Computed values

Crystal  Space group  System  Theory  Remark  Theoretical band gap [eV]  measured
ZrAg2KCsS4  P2  +2.4% biaxial strain in (010), no Poisson relaxation  DD-RSH-CAM  -  3.76  -
Cs4I3F  Pm-3m  -  r2SCAN  -  4.03  -
TaLaCa2O6  C2/m  -  HSE06  -  4.92  -
Ga2BP3  Imm2  -  M11-L  -  1.23  -
In3TlF4  I4mm  -  HSE06  -  1.67  -
SrMgTi2N4  P4mm  -  DD-RSH-CAM  -  2.02  -
Zn5CdSe6  R3m  -  HSE06  -  1.96  Zn5CdSe6 (alloy, F-43m): band gap = 2.43 eV (295 K, free-exciton photoluminescence)
Al2Ga2In3As7  R3m  -  HSE06  -  0.96  -
Hg3As2Cl2  P-1  -  QSGW  -  1.77  -
PbMg2GeN4  Pmn2_1  keeping the Mg2SnGeN4 lattice  r2SCAN  -  1.25  -
MnLaAsO6  P312  -  HSE06  -  4.07  -
TiNbZr2Si4  Pm  -  HSE06  -  0.00  -
Bi3Sr2  Immm  keeping the Ba2Bi3 lattice  HSE06  -  0.00  -
Al2LaB2  P-3m1  -  PBEsol  -  0.00  -
Ti2MnFePt4  Cmmm  -  HISS  -  0.00  -
HgCdSeTe  Pm  [001] axis strained uniaxially by -1.6%  HSE06  -  0.47  -
HgZnZr2Sc8  I4/mmm  [110] axis strained uniaxially by -2%  HSE12s  -  0.00  -
Ir3Ru  Pmmm  -  BEEF-vdW  -  0.00  -
PtCo  P4/nmm  keeping the RuPt lattice  HSE06  doubtful: the cell isn't fully relaxed  0.00  unstrained PtCo (phase not stated): band gap = 0 eV (metallic, no gap)
AlCu4Y  F-43m  -  r2SCAN  -  0.00  -
BiCsFr2H2F4  I4/mmm  -  HSE06  -  3.01  -
Mo2VN3  R32  -  HSE12  -  0.00  -
K2LiAlH6  Fm-3m  at 3 GPa  M06-2X  -  6.19  -
Cd4Mg2S3Se3  Cm  keeping the Mg2Pb4S3Se3 lattice  GW (G₀W₀@r2SCAN)  -  1.47  -
Li4Rb2KCsTe4  I4mm  -  HSE06  -  3.08  -
SnPtLa  P-6m2  under biaxial strain of -3.6% in the (11-20) plane  WC  -  0.00  -
NiTiHf2  P4mm  -  HSEsol  -  0.00  -
chalcopyrite copper aluminum ditelluride  -  -2.4% biaxial strain in (001), no Poisson relaxation  M11  -  6.51  unstrained CuAlTe2 (I-42d): band gap = 2.06 eV
3R-niobium disulfide  R3m  +1% biaxial strain in (0001), no Poisson relaxation  r2SCAN  -  0.00  unstrained NbS2 (phase not stated): band gap = 0 eV (a metal, no gap)
CdK2Cl4  C2/m  -  HSE06  -  4.96  -
Cr2SrC2  I4/mmm  under biaxial strain of +0.5% in the (001) plane  PBEsol+DMFT  -  0.00  -
SrTa2O6  P4/mmm  -  HSEsol  -  3.45  SrTa2O6 (Pnma): band gap = 4.4 eV (powder, diffuse-reflection absorption spectroscopy)